Compound	Space group	Case	Functional	Theoretical band gap [eV]	measured
NaAuO2	Cmcm	(100) surface, 5.4 Å film	HSE06 hybrid DFT	2.19	-
B19 MoRh	Pmma	-	HSE06 hybrid DFT	0.00	MoRh (phase not stated): band gap = 0 eV (a metal, no gap)
ferrous tantalate (FeTa₂O₆)	C2/m, monoclinic	(010) slab, d_slab = 5.6 Å	HSE06 hybrid DFT	2.66	-
CdZn₂O₃	I4̄m2, tetragonal	(100) slab, d_slab = 5.0 Å	HISS	2.88	-
EuTiO3Cl	-	(100) film, about 9 Å thick, with Se for the outermost O	HSE06 hybrid DFT	0.73	-
MgSnSb2	I-42d	(110) surface, 6.9 Å film	HSE06 hybrid DFT	0.65	-
TaV₂N	C2/m, monoclinic	(001) slab, d_slab = 5.6 Å	DFT-LDA	0.00	-
BaSb	P1̄, triclinic	-	GGA-PBEsol	0.00	-
BaPb₃	R3̄m, rhombohedral	-	HSE12s	0.00	band gap = 0 eV (a metal, no gap)
Ca₂CdAsSb	Cmc2₁, orthorhombic	(100) slab, d_slab = 4.4 Å	HSEsol	0.84	-
scandium sesquitelluride (Sc₂Te₃)	C2/m, monoclinic	(010) slab, d_slab = 6.1 Å	HSE06 hybrid DFT	1.42	-
BaPdS₂	Cmcm, orthorhombic	-	HSE06 hybrid DFT	1.49	-